First-principles data

When unstrained ZnWO4 (P2/c) is measured, the volume is 11.03 Å³/atom (diffraction). monoclinic zinc tungstate (+1% uniaxial deformation along [010]) was studied in r2SCAN, where its volume equals 11 Å³/atom.

Mo₂WNb (P4/mmm, No. 123) was studied in HSE06, where its elastic constant C13 equals 157.4 GPa, its elastic constant C33 equals 503.0 GPa, its elastic constant C44 equals 97.69 GPa, its Poisson's ratio (Hill average) equals 0.305, its longitudinal speed of sound in a polycrystal equals 5.988 km/s and its transverse speed of sound in a polycrystal equals 3.171 km/s.

SnNi₂Nb (Fm3̄m, No. 225) was studied in rMS-RPBEl, where its density of states within about 0.2 eV of the Fermi level equals 0.522 states/eV per atom and its mean Fermi velocity equals 4.140 10⁵ m/s.

Within MACE-MPA-0 (machine-learned potential), HgPb₂STe₂ (Imm2, No. 44) is found to have a lowest optical phonon at the zone centre (negative if imaginary) of -46.86 cm⁻¹.

Within OFR2, Sc₂Y₂CSb₂ (I4/mmm, No. 139) (remark: doubtful: it includes the strain energy of another functional's geometry) is found to have a formation energy of -1.1 eV/atom.

Within Stillinger-Weber (force field), Zn5S4Te (P3m1) is found to have a lowest optical phonon at the zone centre (negative if imaginary) of 24.39 cm⁻¹.

ZnAgBa₄ (P4/mmm, No. 123) was studied in PBEsol, where its volume equals 40 Å³/atom.

Nb₂Ta₂Hf₄SiGe₃ (C2, No. 5) was studied in r2SCAN, where its formation energy equals -0.7 eV/atom.

In₃ScZn₂O₈ (R3̄m, No. 166) was studied in SG4, where its electron effective mass equals 0.23 m_e.

Within PET-OMat-S (machine-learned potential), ScZr4TiSi4 (P4/m) is found to have an elastic constant C44 of 103.3 GPa, a Poisson's ratio (Hill average) of 0.240, a longitudinal speed of sound in a polycrystal of 6.595 km/s, a transverse speed of sound in a polycrystal of 3.855 km/s and an elastic Debye temperature of 483.1 K.

GaAgFr₂F₆ (Fm3̄m, No. 225) ((111) biaxial strain, ε = +1.5%) was studied in HSE06 (remark: without LO-TO splitting), where its highest zone-center phonon equals 492 cm-1.

Within r2SCAN, Cd4Zn2Se5Te (P3m1) is found to have a hole mass (harmonic mean over directions) of 0.307 m_e.

Within PBEsol, HfCuInSe₃ (Cmcm, No. 63) is found to have an elastic Debye temperature of 218.5 K.

Within PBEsol, Hg2Zn2STe3 (Pm) (at 4 GPa) is found to have a volume of 27 Å³/atom.

Within mTASK, HgNaSbS₄ (I4̄, No. 82) is found to have an electron effective mass of 0.96 m_e.

Within PBEsol, HgBeGe₂As₄ (I4̄2m, No. 121) is found to have a density of states within about 0.2 eV of the Fermi level of 0.072 states/eV per atom.

Within vdW-DF3-opt2, Ga₂In₄Sb₃As₃ (P3m1, No. 156) is found to have a formation energy of -0.1 eV/atom.

In experiments on MgGeO3 (Pbca), the optical gap is 5.68 eV (polycrystal, 295 K, diffuse reflectance). ilmenite-type MgGeO3 (R-3) was studied in HSE06, where its calculated band gap equals 5.8 eV.

In experiments on unstrained LiTaO3 (R3c), the thermal conductivity is 4.4 W/(m K) (298 K). In experiments on unstrained LiTaO3 (trigonal, R3c), the thermal conductivity is 4.4 W/(m K). ferroelectric LiTaO3 (R3c) (+1.5% biaxial strain in the (0001) plane) was studied in r2SCAN, where its mean lattice thermal conductivity at 300 K equals 5.084 W/(m K), its lattice thermal conductivity across the c axis at 300 K equals 4.530 W/(m K), its lattice thermal conductivity along the c axis at 300 K equals 6.191 W/(m K) and its mean lattice thermal conductivity at 300 K with a single isotope of each element equals 5.092 W/(m K).

Within rMS-RPBEl, GaB₂As₃ (P3m1, No. 156) (with the lattice vectors of GaB₂P₃) is found to have a calculated band gap of 0.0 eV.

Within HSE06, NiCoLaAs₂ (I4̄m2, No. 119) (-3% uniaxial deformation along [001]) is found to have a calculated band gap of 0.0 eV.

In experiments on TiO2 (P42/mnm), the highest zone-centre phonon is 24.78 THz (rutile, B2g mode, Raman scattering). rutile titanium dioxide was studied in HSE06 (remark: without LO-TO splitting), where its highest zone-center phonon equals 829 cm-1.

NaTe (P-1) was studied in HSE06, where its calculated band gap equals 1.4 eV.

Within MACE-MPA-0 (machine-learned potential), Ni₂YbSi₂ (I4/mmm, No. 139) ((100) biaxial strain, ε = +0.75%) is found to have a volume of 15 Å³/atom.